Formula & Space group & System & Method & Average volume per atom [A^3/atom] & lab value \\
\hline
ScNi4Zn & F-43m & - & HISS & 12 & - \\
LaNi2Ga5 & Immm & - & BLYP & 19 & - \\
CaY2SbN & P4/mmm & - & r²SCAN+SOC & 22 & - \\
CaLaCoCu & C2 & - & vdW-DF3-opt2 & 22 & - \\
α-Sn & Fd-3m & - & HSE06 hybrid DFT & 35 & volume 34.19 Å³/atom (diffraction) \\
Sr2SbH & P4/nmm & - & DFT-LDA & 25 & - \\
TiCo4Au & F-43m & - & MACE-MPA-0 (machine-learned potential) & 13 & - \\
CsK2Cu3As2 & R-3m & 8 GPa & PET-OMat-S (machine-learned potential) & 22 & - \\